Computed values

DFT (LDA) predicts that Au₂AgSn (No. 6) (remark: doubtful: it includes the strain energy of another functional's geometry) has a formation enthalpy of -0.1 eV per atom.

hybrid DFT (HSE06) predicts that CaAg₂In (No. 225) (at p = 3 GPa) has a lowest zone-center optical phonon frequency (negative if imaginary) of 75.84 1/cm.

DFT-PBEsol gives Ba₂Zn₂Sb₂O (No. 194) a formation enthalpy of -1.2 eV per atom.

vdW-DF-cx predicts that LaScP (I4/mmm) has an atomic volume of 23 Å³/atom.

DFT (r2SCAN) predicts that LiNaHgF6 (P312) has a computed E_gap of 0.0 eV.

WC gives TaNiSi (No. 216) (remark: without LO-TO splitting) a maximum zone-center phonon frequency (no LO-TO splitting) of 307 1/cm.

Experiment gives Ca(Al0.5Ta0.5)O3 (alloy, perovskite, P21/c) a static permittivity of 20 (ceramic, microwave frequency). DFT (r2SCAN) predicts that Ca₂AlTaO₆ (No. 148) has an ε(0) of 35.

DFT-PBEsol gives Sc₂RuPt (No. 123) ((100) in-plane biaxial strain of +3%, no out-of-plane cell relaxation) a lowest zone-center optical phonon frequency (negative if imaginary) of 111.8 1/cm.

DFT (r2SCAN) gives α-FeSi₂ (uniaxial strain ∥ [001]: -2%) (remark: without LO-TO splitting) a maximum zone-center phonon frequency (no LO-TO splitting) of 596 1/cm.

DFT-PBEsol gives Cd8S2Te5Se (P1) a formation enthalpy of -0.5 eV per atom.

hybrid DFT (HSE06) gives YGe₃ (No. 63) (biaxial ε_∥ = +2.4%, (010) plane) an atomic volume of 21 Å³/atom.

DFT (LDA) gives Lu₄S₄TeSe (No. 12) (remark: doubtful: it includes the strain energy of another functional's geometry) a ΔH_mix relative to Lu₂S₂Se (Immm) and Lu₂S₂Te (Immm) of 12.41 meV/atom.

Experimentally, unstrained BAs (zinc blende, F-43m) has a smallest direct gap of 4.12 eV (300 K, spectroscopic ellipsometry). DD-r2SCANH gives cubic BAs ((110) in-plane biaxial strain of +2%, no out-of-plane cell relaxation) a computed minimum direct band gap of 3.653 eV.

DFT-PBEsol predicts that Cd3Zn3O2Te4 (Cm) has a density of states within about 0.4 eV of the Fermi energy of 0.165 states/eV per atom.

DFT-PBEsol gives MgZnCdO3 (P1) a polycrystalline P-wave velocity of 5.559 km s⁻¹, a speed of sound (shear waves, polycrystal) of 2.454 km s⁻¹ and a θ_D from the mean sound velocity of 350.0 K.

hybrid DFT (HSE06) gives AlCu (No. 63) (in the SnCu lattice) a density of states within about 0.2 eV of the Fermi energy of 0.376 states/eV per atom and an avg. Fermi velocity v_F of 11.17 10⁵ m/s.